According to r2SCAN+rVV10, Cs2AgYCl6 in Fm-3m has a calculated E_gap of 4.45 eV. At the HSE06 hybrid DFT level, K4BeAs2 in R-3m shows a calculated E_gap of 1.61 eV. At the r2SCAN+rVV10 level, K2ZrF6 in C2/c shows a calculated E_gap of 6.40 eV. As measured, KInSe2 (C2/c) has a band gap of 2.71 eV (film, UV/visible spectroscopy). At the HSE06 hybrid DFT level, KInSe2 in R-3m shows a calculated E_gap of 1.96 eV. At the HSE06 hybrid DFT level, TiNBr in R-3m shows a calculated E_gap of 1.45 eV. According to r2SCAN meta-GGA, cubic double perovskite Ba2YBiO6 has a calculated E_gap of 2.82 eV. At the r2SCAN meta-GGA level, Ta4NiGe in P4/mcc shows a calculated E_gap of 0.00 eV. In the lab, Cu2MgSiS4 (Pmn21) shows a band gap of 3.2 eV (powder, UV/Vis/NIR diffuse reflectance). According to HSE06 hybrid DFT, Cu2MgSiS4 in Pmn21 has a calculated E_gap of 3.07 eV. In experiments on ZrAs (P63/mmc), the band gap is 0 eV (metallic, no gap). At the r2SCAN+rVV10 level, NaCl-type ZrAs shows a calculated E_gap of 0.00 eV. According to G0W0 with spin-orbit coupling, KCdAs in P6_3/mmc has a calculated E_gap of 0.37 eV. At the r2SCAN+rVV10 level, Cs2KLuCl6 in Fm-3m shows a calculated E_gap of 5.97 eV. At the r2SCAN+rVV10 level, Cs2LiYI6 in Fm-3m shows a calculated E_gap of 3.38 eV. According to HSE06 hybrid DFT, Na2SnF6 in P4_2/mnm has a calculated E_gap of 7.71 eV. According to an optimally tuned hybrid with spin-orbit coupling, K2CuTaSe4 in Fddd has a calculated E_gap of 3.55 eV. At the HSE06 hybrid DFT level, NaCuTe in P4/nmm shows a calculated E_gap of 1.70 eV. According to r2SCAN meta-GGA, antiperovskite Ca3GeN has a calculated E_gap of 0.00 eV. According to HSE06 hybrid DFT, Rb2HfF6 in P-3m1 has a calculated E_gap of 9.66 eV. According to HSE06+D3, half-Heusler LiCdSb has a calculated E_gap of 1.30 eV. According to HSE06 hybrid DFT, K4CdP2 in R-3m has a calculated E_gap of 1.52 eV. At the HSE06+D3 level, cubic LiZnSb shows a calculated E_gap of 1.29 eV. In experiments on Cu2MgSnS4 (I-42m), the band gap is 1.6 eV. At the HSE06 hybrid DFT level, stannite Cu2MgSnS4 shows a calculated E_gap of 1.48 eV. At the HSE06 hybrid DFT level, Sr2BiCl in R-3m shows a calculated E_gap of 1.15 eV.